Simulation summary

We ran MACE-MPA-0 (machine-learned potential) on orthorhombic LiNi2 (Pnma, orthorhombic) (in the unit cell of MgNi2) and found that its incompressibility is 47 GPa.
We ran PET-MAD-S 1.6 (machine-learned potential) on orthorhombic InB4N5 (Imm2, orthorhombic) and found that its incompressibility is 307 GPa.
When tetragonal TiNbN (P4/nmm, tetragonal) is calculated with PBEsol, the incompressibility is 234 GPa.
We ran r2SCAN on rocksalt yttrium monoselenide (Fm-3m, cubic) and found that its incompressibility is 85 GPa. Experimentally, YSe (Fm-3m) has a bulk modulus of 82 GPa (powder, high-pressure energy-dispersive XRD).
When Hf4MnPd3 (P4/mmm) is calculated with HSE06, the incompressibility is 159 GPa.
We ran PBEsol on tetragonal Lu2ScO2 (I4/mmm, tetragonal) (in the unit cell of Lu2BiO2) (remark: doubtful: a control may not isolate what it is meant to, or may not be quite as described) and found that its incompressibility is 52 GPa.
We ran PBEsol on orthorhombic RuPtNi4Si6 (Pmm2, orthorhombic) and found that its incompressibility is 202 GPa.
We ran B1WC on cubic SrTiIrAl (F-43m, cubic) and found that its incompressibility is 124 GPa.
We ran MACE-MPA-0 (machine-learned potential) on HfNb3Co8Al4 (Pm-3m) and found that its incompressibility is 205 GPa.
When cubic RhCo7 (Fm-3m, cubic) is calculated with PBEsol, the incompressibility is 237 GPa.
When tetragonal TaCo3Si5 (I-4m2, tetragonal) is calculated with PBEsol, the incompressibility is 197 GPa.
We ran r2SCAN on tetragonal Ni2CuSn (P4/mmm, tetragonal) and found that its incompressibility is 167 GPa.